Computed values

DFT-LDA predicts that Zr3CN2 (P-3m1) has a DOS near EF (about ±0.2 eV) of 0.300 states/eV per atom.
HSEsol gives Mg5SSe4 (I4/mmm) a calculated E_gap of 2.80 eV.
SOGGA predicts that In2ZnLa (C2/m) has a DOS near EF (about ±0.4 eV) of 0.492 states/eV per atom.
r²SCAN predicts that rock-salt InP (Fm-3m) has a DOS near EF (about ±0.2 eV) of 0.505 states/eV per atom, an average electron speed at the Fermi level of 7.011 10⁵ m/s, an intraband plasma frequency ωp (isotropic average) of 6.223 eV and a product of resistivity and electron mean free path, averaged over directions of 10.54 10⁻¹⁶ Ω m².
r²SCAN+SOC gives Mn2SrSb2 (P-3m1) (remark: not the ground state) a DOS near EF (about ±0.2 eV) of 0.543 states/eV per atom, a largest single-site spin moment (m_max) of 4.044 μB and a largest single-atom μ_orb (magnitude) of 0.022 μB.
When AlN (F-43m) is measured, the smallest direct gap is 5.93 eV (film, spectroscopic ellipsometry). DFT-LDA gives AlN (Fm-3m) (uniaxially strained by +0.8% along [111]) a calculated Eg^dir of 5.875 eV.
r²SCAN+D3(BJ)-ATM predicts that Mg2GeO4 (P-3m1) has an electron effective mass m* of 0.40 m_e.
r²SCAN+D3(BJ) predicts that Zr4P2Se3S (Pm) has a volume per atom of 21.9 A^3/atom.
r²SCAN gives CdPb4STe4 (R-3m) (uniaxially strained by +3% along [1-100]) a calculated E_gap of 0.78 eV.
Experiment gives unstrained Co3HoB2 (phase not stated) an ordered moment of 5.08 μB (for Ho, 4.5 K, neutron diffraction). OFR2 predicts that Co3HoB2 (P6/mmm) (uniaxially strained by +3% along [11-20]) has a largest single-site spin moment (m_max) of 3.759 μB.
PET-OMat-S+D3(BJ) (machine-learned potential) predicts that AlGa2Te3 (C2/m) (uniaxially strained by -2.4% along [010]) (remark: without LO-TO splitting) has a top zone-centre optical mode of 375 1/cm.
GGA-PBEsol gives SnGe4Si (P3m1) a C44 of 37.39 GPa, a polycrystalline Poisson's ratio ν (Hill average) of 0.239, a Vickers hardness predicted by an empirical model of 6.085 GPa, a polycrystalline longitudinal sound velocity of 4.845 km s⁻¹, a transverse wave speed cT in a polycrystalline solid of 2.836 km s⁻¹ and a Debye characteristic temperature from elastic data of 323.9 K.
HISS gives Cu2SrSiS4 (I-42m) a min. optical phonon freq. at Γ (imag. as negative) of 58.92 1/cm.
As measured, CrB2 (P6/mmm) has a volume of 7.82 Å³/atom (diffraction). r²SCAN predicts that AlB2-type CrB2 (P6/mmm) has a volume per atom of 7.8 A^3/atom.
Experimentally, GaN (F-43m) has a band gap of 3.3 eV (cubic). GGA-PBEsol gives cubic GaN a calculated E_gap of 1.73 eV.
HSE gives IrBaO2 (Cmcm) a DOS near EF (about ±0.2 eV) of 0.346 states/eV per atom.